{"formula": "orthorhombic SnWO5", "sg": "Pmc21", "case": "(100) biaxial strain, ε_∥ = +1.6%, ε_⊥ = 0", "xc": "PBE", "remark": "doubtful", "hole mass (harmonic mean over directions) [m_e]": 3.972}
{"formula": "hexagonal Ta2MoN3", "sg": "P-6m2", "xc": "SevenNet-l3i5 (machine-learned potential)", "elastic constant C44 [GPa]": 87.73, "Poisson's ratio (Hill average)": 0.332, "longitudinal speed of sound in a polycrystal [km/s]": 6.217, "transverse speed of sound in a polycrystal [km/s]": 3.121, "elastic Debye temperature [K]": 473.2}
{"formula": "C15 ZrFe2", "sg": "Fd-3m", "xc": "PBEsol", "remark": "without LO-TO splitting", "top optical phonon [cm⁻¹]": 347}
{"formula": "cubic indium(III) antimonide", "sg": "F-43m", "case": "at the lattice parameters of GaSb", "xc": "WC", "computed band gap [eV]": 0.7, "measured": "unstrained InSb (ZnS type, F-43m): band gap 0.17 eV (298 K)"}
{"formula": "Sb2Se3", "sg": "Pnma", "case": "+0.75% uniaxial strain along [010]", "xc": "PBE+D3(BJ)", "remark": "doubtful", "mean electron mass [electron masses]": 0.18, "measured": "unstrained Sb2Se3 (Pnma): electron mass 2.2 m_e"}
{"formula": "trigonal Ru3CoAl6", "sg": "P3m1", "case": "+0.5% uniaxial strain parallel to [1-100]", "xc": "PBEsol", "mean transverse strain [%]": -0.151}
{"formula": "orthorhombic HfWSi4", "sg": "Cmmm", "xc": "MACE-MPA-0 (machine-learned potential)", "volume [Å³ per atom]": 15}
{"formula": "cubic ReNiAs", "sg": "F-43m", "xc": "MACE-MPA-0 (machine-learned potential)", "lowest optical phonon at the zone centre (negative if imaginary) [cm⁻¹]": 75.66}
{"formula": "trigonal BaSrPt2As2", "sg": "P-3m1", "case": "-2% uniaxial strain parallel to [11-20]", "xc": "PET-OMAD-S (machine-learned potential)", "volume [Å³ per atom]": 24}
{"formula": "monoclinic ordered Si0.5Ge0.5", "sg": "Cm", "case": "biaxially strained by +3% in the (001) plane", "xc": "r2SCAN+rVV10", "hole mass (harmonic mean over directions) [m_e]": 0.145, "energy relative to the unstrained cell [meV/atom]": 23.09, "mean in-plane stress, positive in tension [GPa]": 5.546}
{"formula": "tetragonal BTO", "sg": "P4mm", "xc": "SevenNet-l3i5 (machine-learned potential)", "volume [Å³ per atom]": 13, "measured": "volume 12.81 Å³/atom (298 K, diffraction)"}
{"formula": "orthorhombic TaW2Co8Ni", "sg": "Pmm2", "xc": "r2SCAN", "computed band gap [eV]": 0.0}
{"formula": "orthorhombic Al3P2As", "sg": "Imm2", "case": "uniaxial [001] strain of +2%, laterally clamped", "xc": "PBEsol", "energy relative to the unstrained cell [meV/atom]": 3.082, "uniaxial stress, positive in tension [GPa]": 2.378}
{"formula": "HfPtSe4", "sg": "C2/m", "case": "+2.4% biaxial strain in the (100) plane", "xc": "PBE+D3(BJ)", "remark": "doubtful", "density of states within about 0.2 eV of the Fermi level [states/eV per atom]": 0.137}
{"formula": "rhombohedral La2Ag4ZnAl", "sg": "R-3m", "xc": "LDA", "computed band gap [eV]": 0.0}
{"formula": "monoclinic IrPd2NiSi4", "sg": "Pm", "xc": "LDA", "remark": "doubtful: it includes the strain energy of another functional's geometry", "energy of formation [eV per atom]": -0.6}
{"formula": "tetragonal KLaAu4O8", "sg": "I-4", "case": "biaxially strained by +2% in the (001) plane", "xc": "PBEsol", "lattice constant a [Å]": 6.334, "lattice constant c [Å]": 10.03, "density [g/cm³]": 9.027, "mean distance to the nearest neighbour [Å]": 2.095, "shortest distance from O to its first shell of neighbours [Å]": 2.002, "longest distance from O to its first shell of neighbours [Å]": 2.014}
{"formula": "rhombohedral ordered AlP0.5As0.5", "sg": "R3m", "xc": "LDA", "volume [Å³ per atom]": 21}
{"formula": "monoclinic HfMoO4", "sg": "P21", "xc": "r2SCAN", "density [g/cm³]": 8.609, "mean distance to the nearest neighbour [Å]": 2.048, "lattice constant a [Å]": 5.028, "lattice constant b [Å]": 5.041, "lattice constant c [Å]": 5.257, "β of the conventional cell [°]": 101.5}
{"formula": "trigonal LaYSc2O6", "sg": "P-3m1", "xc": "PBEsol", "volume [Å³ per atom]": 14}
{"formula": "Cu2InAlO4", "sg": "P2/m", "xc": "LDA", "remark": "doubtful: it includes the strain energy of another functional's geometry", "energy of formation [eV per atom]": -1.8}
{"formula": "tetragonal K2ZrMoO6", "sg": "P4/mmm", "case": "pressurized to 6 GPa", "xc": "PBEsol", "density of states within about 0.2 eV of the Fermi level [states/eV per atom]": 0.113}
{"formula": "Ruddlesden-Popper Sr2HfO4", "xc": "PET-OMat-S (machine-learned potential)", "volume [Å³ per atom]": 15}
{"formula": "TaSiC2", "sg": "P63mc", "xc": "PBE", "energy of formation [eV per atom]": 0.1}
{"formula": "hexagonal WPI", "sg": "P-6m2", "xc": "LDA", "density of states within about 0.2 eV of the Fermi level [states/eV per atom]": 0.568}
{"formula": "1T-hafnium diselenide", "xc": "PBE+D3(BJ)", "lattice constant a [Å]": 3.716, "lattice constant c [Å]": 6.066, "density [g/cm³]": 7.702, "mean distance to the nearest neighbour [Å]": 2.669, "shortest distance from Se to its first shell of neighbours [Å]": 2.669, "longest distance from Se to its first shell of neighbours [Å]": 2.669, "measured": "a = 3.748 Å (CdI2 type), density 7.46 g/cm³"}
{"formula": "zinc-blende aluminum arsenide", "sg": "F-43m", "case": "biaxially strained by -2% in the (001) plane", "xc": "PET-OMat-S (machine-learned potential)", "remark": "without LO-TO splitting", "top optical phonon [cm⁻¹]": 359, "measured": "unstrained AlAs (zinc blende, F-43m): highest zone-centre phonon 363 cm⁻¹ (Raman)"}
{"formula": "trigonal InGa3Se3S", "sg": "P3m1", "case": "+4.5% uniaxial strain parallel to [1-100]", "xc": "r2SCAN+rVV10", "energy relative to the unstrained cell [meV/atom]": 12.68, "uniaxial stress, positive in tension [GPa]": 3.572}
{"formula": "CoNi3V8", "sg": "Pm-3m", "xc": "r2SCAN", "remark": "doubtful: it includes the strain energy of another functional's geometry", "energy of formation [eV per atom]": 0.4}
{"formula": "orthorhombic ordered Zr0.75Hf0.25O2", "sg": "Pmm2", "case": "+3% uniaxial strain parallel to [001]", "xc": "RPBE", "mean electron mass [electron masses]": 0.91}
{"formula": "rhombohedral RuCo4Si10", "sg": "R-3m", "case": "-1.5% uniaxial strain parallel to [0001]", "xc": "PBE", "mean transverse strain [%]": 0.531}
{"formula": "3R-tungsten disulphide", "xc": "AM05", "remark": "doubtful: it includes the strain energy of another functional's geometry", "energy of formation [eV per atom]": -1.0, "measured": "WS2 (P63/mmc): formation enthalpy -259.4 kJ/mol (thermochemical tables)"}